Computed values

Cs$_{2}$SnGeI$_{6}$ (R3m, no. 160), +1% uniaxial strain along [11-20] | rev-vdW-DF2 | theoretical minimum direct band gap 0.311 eV; vs experimental value: Cs2SnGeI6 (alloy, R3m): band gap 1.5 eV (film, optical absorption)
Ti$_{3}$Pt$_{2}$NiSi$_{3}$ (P3m1, no. 156), -2% uniaxial strain along [11-20] | HSE | theoretical minimum direct band gap 1.778 eV
wurtzite CdO (P6$_{3}$mc, no. 186), started as wurtzite | HSE | theoretical minimum direct band gap 1.114 eV; vs experimental value: CdO (Fm-3m): smallest direct gap 2.3 eV (approximate)
YScInN3 (Imm2), +0.75% uniaxial strain along [001] | GGA-PBEsol | theoretical minimum direct band gap 1.387 eV
W$_{3}$S$_{2}$Se$_{4}$ (P3m1, no. 156), +1.5% uniaxial strain along [11-20] | r2SCAN+D3(BJ) | theoretical minimum direct band gap 0.768 eV
C20H18F2N2O4 (P-1), at 1 GPa | r2SCAN+D3(BJ) (remark: doubtful: the cell isn't fully relaxed) | theoretical minimum direct band gap 1.428 eV
BaTa$_{2}$Se$_{2}$S$_{4}$ (Cm, no. 8), at 1 GPa | evGW0@r2SCAN | theoretical minimum direct band gap 2.152 eV
Cs$_{5}$AuO$_{2}$Se (P4/mmm, no. 123) | GW (G0W0@HSE06) | theoretical minimum direct band gap 2.559 eV
TiSnPtS$_{6}$ (P3m1, no. 156) | HSE | theoretical minimum direct band gap 1.249 eV
AgAlSiTe$_{4}$ (I$\bar{4}$, no. 82), +2.4% uniaxial strain along [001] | B1WC | theoretical minimum direct band gap 2.439 eV | E(ε) − E(0) 1.731 meV/atom | σ$_{uniaxial}$ (tensile > 0) 0.836 GPa
BaSeP$_{2}$O$_{8}$ (C2/m, no. 12), -1.5% biaxial strain in the (001) plane | HSE | theoretical minimum direct band gap 4.420 eV | E(ε) − E(0) 3.703 meV/atom | average of the two in-plane principal stresses (tension taken as positive) -2.427 GPa
Ba$_{2}$ZnSeO$_{6}$ (Fm$\bar{3}$m, no. 225), -1.2% uniaxial strain along [001] | HSEsol | theoretical minimum direct band gap 1.112 eV
BaAl2TiO6 (R-3) | DD-r2SCANH | theoretical minimum direct band gap 6.393 eV | median photon energy of the optical transitions 12.50 eV
PbAl$_{2}$ZrO$_{6}$ (Amm2, no. 38) | HSE | theoretical minimum direct band gap 4.707 eV | median photon energy of the optical transitions 9.435 eV
NaSbF6 (Fm-3m) | WC | theoretical minimum direct band gap 4.974 eV
Pb7S5Se2 (C2/m), +1.5% biaxial strain in the (001) plane | HSE | theoretical minimum direct band gap 0.877 eV | E(ε) − E(0) 3.583 meV/atom | average of the two in-plane principal stresses (tension taken as positive) 1.377 GPa
cinnabar-type HgSe (P3221) | r2SCAN+rVV10 | theoretical minimum direct band gap 1.043 eV; vs experimental value: HgSe (F-43m): band gap 0.0 eV (zero-gap material)
Al$_{5}$BNP$_{3}$As$_{2}$ (Pm, no. 6), +2% biaxial strain in the (100) plane | WC (remark: doubtful: the gap is so narrow that the bands may be crossed or inverted) | theoretical minimum direct band gap 0.047 eV
Cu$_{4}$Zn$_{2}$SiGeSe$_{4}$Te$_{4}$ (Amm2, no. 38) | HSE | theoretical minimum direct band gap 0.446 eV
BiSb$_{3}$S$_{2}$Se$_{2}$Te$_{2}$ (Pm, no. 6), -3.6% uniaxial strain along [100] | GLLB-SC | theoretical minimum direct band gap 0.700 eV
CSe$_{2}$ (P4$_{2}$/mnm, no. 136) | HSE06+D3 | theoretical minimum direct band gap 3.260 eV
ScCuSO (R3m) | HSE | theoretical minimum direct band gap 2.712 eV
In$_{2}$SnI$_{4}$ (C2/m, no. 12) | DFT-LDA | theoretical minimum direct band gap 1.563 eV
GaAlBP$_{3}$ (Cm, no. 8) | evGW@r2SCAN | theoretical minimum direct band gap 2.200 eV